Computed values

WMo3N2 (P-4m2), P-4m2 order with 33% unlike pairs by PET-OMAD-S (machine-learned potential) → energy relative to the Pmm2 order 2.689 meV/atom
AgYOS (Pmm2) by GW (G0W0@PBE) → computed smallest direct gap 1.872 eV
Ge5Si3 (P3m1), +1.5% biaxial strain in the (0001) plane, other dimensions held by PET-MAD-S 1.6 (machine-learned potential) → energy relative to the unstrained cell 5.520 meV/atom, mean in-plane stress, positive in tension 2.621 GPa
Au (Fm-3m) by revPBE → bulk modulus 128 GPa [experimental value: bulk modulus = 173 GPa]